As measured, HfN (Fm-3m) has a plasma energy of 8.01 eV (film, 295 K, Drude-Lorentz fit to published optical spectra). When rock-salt hafnium nitride is calculated with LDA, the density of electronic states g(E) within roughly 0.2 eV on either side of the Fermi level is 0.292 states/eV per atom, the Fermi-surface average of vF is 11.30 10⁵ m/s, the Drude plasma energy ħω_p averaged over directions is 9.507 eV and the product of resistivity and electron mean free path, averaged over directions is 6.393 10⁻¹⁶ Ω m². We ran LDA on B2 CoAl (space group Pm-3m) (at 3 GPa) and found that its density of electronic states g(E) within roughly 0.2 eV on either side of the Fermi level is 0.377 states/eV per atom and its Fermi-surface average of vF is 3.125 10⁵ m/s. We ran r2SCAN on epsilon-titanium hydride and found that its density of electronic states g(E) within roughly 0.2 eV on either side of the Fermi level is 0.331 states/eV per atom, its Fermi-surface average of vF is 2.797 10⁵ m/s, its Hill shear modulus is 24.27 GPa, its E_VRH is 69.05 GPa, its elastic stiffness coefficient c11 is 238.7 GPa and its elastic stiffness coefficient c12 is 108.0 GPa. When B2 TiRu (space group Pm3̄m, cubic) is calculated with PBE, the density of electronic states g(E) within roughly 0.2 eV on either side of the Fermi level is 0.270 states/eV per atom and the Fermi-surface average of vF is 6.315 10⁵ m/s. We ran PBEsol on TaMoN₂ (space group Imm2, orthorhombic) and found that its density of electronic states g(E) within roughly 0.2 eV on either side of the Fermi level is 0.339 states/eV per atom, its Fermi-surface average of vF is 5.088 10⁵ m/s, its Hill shear modulus is 224.0 GPa, its E_VRH is 558.6 GPa, its Drude plasma energy ħω_p averaged over directions is 4.912 eV and its product of resistivity and electron mean free path, averaged over directions is 10.89 10⁻¹⁶ Ω m². Experimentally, Ir (Fm-3m) has a product of resistivity and mean free path of 3.8 10⁻¹⁶ Ω m² (film, 295 K, by Fuchs' model, Fuchs-Sondheimer fit of resistivity against thickness). When fcc iridium (space group Fm3̄m, cubic) is calculated with optB86b-vdW, the density of electronic states g(E) within roughly 0.2 eV on either side of the Fermi level is 0.938 states/eV per atom, the Fermi-surface average of vF is 7.775 10⁵ m/s, the Drude plasma energy ħω_p averaged over directions is 10.44 eV and the product of resistivity and electron mean free path, averaged over directions is 3.747 10⁻¹⁶ Ω m². When hexagonal close-packed lutetium is calculated with LAK, the density of electronic states g(E) within roughly 0.2 eV on either side of the Fermi level is 1.534 states/eV per atom and the Fermi-surface average of vF is 3.283 10⁵ m/s. We ran LDA on Ti₂NbCN₂ (space group I4/mmm, tetragonal) (constrained to the Ti₂VCN₂ lattice) and found that its density of electronic states g(E) within roughly 0.2 eV on either side of the Fermi level is 0.301 states/eV per atom. When CaScSiH (space group P6̄m2, hexagonal) is calculated with r2SCAN, the density of electronic states g(E) within roughly 0.2 eV on either side of the Fermi level is 0.078 states/eV per atom. When α-yttrium dicarbide (+0.75% [001]/[100] shear strain) is calculated with PBE, the density of electronic states g(E) within roughly 0.2 eV on either side of the Fermi level is 0.255 states/eV per atom and the Fermi-surface average of vF is 9.332 10⁵ m/s. We ran PBEsol on CaF2-type platinum dialuminide (under biaxial strain of +2.4% in the (110) plane) and found that its density of electronic states g(E) within roughly 0.2 eV on either side of the Fermi level is 0.398 states/eV per atom, its Fermi-surface average of vF is 9.709 10⁵ m/s, its Drude plasma energy ħω_p averaged over directions is 7.895 eV, its product of resistivity and electron mean free path, averaged over directions is 8.256 10⁻¹⁶ Ω m², its energy relative to the unstrained structure is 9.186 meV/atom and its average in-plane normal stress (+ tensile, − compressive) is 3.069 GPa. We ran LDA on gray antimony (Sb) (under 1 GPa pressure) (remark: doubtful) and found that its density of electronic states g(E) within roughly 0.2 eV on either side of the Fermi level is 0.103 states/eV per atom. When LuNi₂Sn (space group Fm3̄m, cubic) (constrained to the LiNi₂Sn lattice) is calculated with PBEsol, the density of electronic states g(E) within roughly 0.2 eV on either side of the Fermi level is 0.566 states/eV per atom, the Fermi-surface average of vF is 3.868 10⁵ m/s and the largest atomic spin magnetic moment is 0.000 μ_B. When SrGe₂ (strontium digermanide) (space group P6/mmm, hexagonal) is calculated with RPBE, the density of electronic states g(E) within roughly 0.2 eV on either side of the Fermi level is 0.445 states/eV per atom and the Fermi-surface average of vF is 7.402 10⁵ m/s. We ran LDA on half-Heusler LiInGe (space group F-43m) and found that its density of electronic states g(E) within roughly 0.2 eV on either side of the Fermi level is 0.038 states/eV per atom. We ran PBE on hcp hafnium (space group P6₃/mmc, hexagonal) and found that its density of electronic states g(E) within roughly 0.2 eV on either side of the Fermi level is 0.791 states/eV per atom. When BaAlSi (space group P6̄m2, hexagonal) is calculated with PBE, the density of electronic states g(E) within roughly 0.2 eV on either side of the Fermi level is 0.546 states/eV per atom and the Fermi-surface average of vF is 4.411 10⁵ m/s. As measured, TiN (Fm-3m) has a plasma energy of 7 eV. When osbornite (titanium nitride) is calculated with r2SCAN, the density of electronic states g(E) within roughly 0.2 eV on either side of the Fermi level is 0.409 states/eV per atom, the Fermi-surface average of vF is 7.266 10⁵ m/s, the Drude plasma energy ħω_p averaged over directions is 7.860 eV and the product of resistivity and electron mean free path, averaged over directions is 6.015 10⁻¹⁶ Ω m². When ZnSe (zinc selenide) (space group P6₃/mmc, hexagonal) is calculated with optB88-vdW (remark: doubtful), the density of electronic states g(E) within roughly 0.2 eV on either side of the Fermi level is 0.064 states/eV per atom. When SrLi (space group Pm3̄m, cubic) is calculated with r2SCAN, the density of electronic states g(E) within roughly 0.2 eV on either side of the Fermi level is 0.969 states/eV per atom, the Fermi-surface average of vF is 5.161 10⁵ m/s, the Drude plasma energy ħω_p averaged over directions is 4.896 eV and the product of resistivity and electron mean free path, averaged over directions is 12.89 10⁻¹⁶ Ω m². We ran r2SCAN on NbC (niobium carbide) (space group P6̄m2, hexagonal) (constrained to the NbN lattice) and found that its density of electronic states g(E) within roughly 0.2 eV on either side of the Fermi level is 0.690 states/eV per atom, its Fermi-surface average of vF is 4.242 10⁵ m/s, its Drude plasma energy ħω_p averaged over directions is 5.821 eV, its ωp (basal plane) is 5.867 eV, its c-axis Drude plasma frequency is 5.727 eV and its product of resistivity and electron mean free path, averaged over directions is 6.936 10⁻¹⁶ Ω m². We ran PBE on In₂NP (space group R3m, rhombohedral) and found that its density of electronic states g(E) within roughly 0.2 eV on either side of the Fermi level is 0.120 states/eV per atom. When MoVC2 (space group R-3m) is calculated with PBEsol, the density of electronic states g(E) within roughly 0.2 eV on either side of the Fermi level is 0.555 states/eV per atom, the Fermi-surface average of vF is 5.160 10⁵ m/s, the Hill shear modulus is 201.8 GPa, the E_VRH is 506.2 GPa, the elastic stiffness coefficient c11 is 601.1 GPa and the elastic stiffness coefficient c12 is 196.4 GPa. We ran PBEsol on NaTiSe₂ (space group R3̄m, rhombohedral) and found that its density of electronic states g(E) within roughly 0.2 eV on either side of the Fermi level is 0.571 states/eV per atom, its Fermi-surface average of vF is 2.868 10⁵ m/s, its spin polarization near the Fermi level is 22.11 %, its largest atomic spin magnetic moment is 0.390 μ_B, its Drude plasma energy ħω_p averaged over directions is 2.697 eV and its ωp (basal plane) is 3.234 eV.